First-principles data

Within HSEsol, Rb2SnI6 [Fm-3m] is found to have a theoretical least direct gap of 0.79 eV, a density of 4.58 g/cm³ and an energy above competing phases of 8 meV/atom.

LuRb3F6 [Fm-3m] was studied in HSE06, where its theoretical least direct gap equals 7.57 eV.

BeB2C2 [Pm] was studied in HSE06, where its theoretical least direct gap equals 3.18 eV.

Within HSE06, GeMo2Si3N8 [P3m1] is found to have a theoretical least direct gap of 2.13 eV.

tetragonal bismuth oxide bromide [P4/nmm] was studied in HSE06, where its theoretical least direct gap equals 3.34 eV. As measured, it has a smallest direct gap of 3.0 eV (293 K, optical absorption).

Within r²SCAN, In6TeO12 [R-3] is found to have a theoretical least direct gap of 1.92 eV.

Within HSE06, PbAuO2 [P-1] is found to have a theoretical least direct gap of 1.91 eV.

Within HSE06, VCrLa2O6 [P21/c] is found to have a theoretical least direct gap of 2.76 eV and a density of 6.66 g/cm³.

BaVP2O8 [C2/m] was studied in r2SCAN+U, where its theoretical least direct gap equals 1.45 eV.

Within r2SCAN+U, CrMnLiO4 [Pmc21] is found to have a theoretical least direct gap of 1.25 eV.

Within HSE06, KMgCO3F [P-6c2] is found to have a theoretical least direct gap of 7.16 eV, a density of 2.57 g/cm³ and an energy above competing phases of -7 meV/atom.

mercury(II) bromide iodide (HgIBr) [Pmmn] was studied in HSE06, where its theoretical least direct gap equals 1.98 eV. Experimentally, HgIBr (alloy, Cmc21) has a band gap of 2.7 eV (approximate absorption edge from UV-vis diffuse reflectance).

Within r2SCANh, magnesium selenide (MgSe) [P42/mnm] is found to have a theoretical least direct gap of 3.84 eV, a density of 3.14 g/cm³ and an energy above competing phases of 30 meV/atom. Measurements on MgSe (phase not stated) find a density of 4.21 g/cm³. Measurements on MgSe (zinc blende, F-43m) find a band gap of 4.05 eV (300 K).

Within HSE06, cotunnite-type lead(II) bromide [Pnma] is found to have a theoretical least direct gap of 4.18 eV. When PbBr2 (Pnma) is measured, the optical gap is 3.93 eV (8 K, two-photon excitation spectroscopy).

Within r²SCAN, ordered Be3As0.5P1.5 [C2] is found to have a theoretical least direct gap of 1.07 eV.

Within HSE06, matlockite-type SrClF [P4/nmm] is found to have a theoretical least direct gap of 7.36 eV.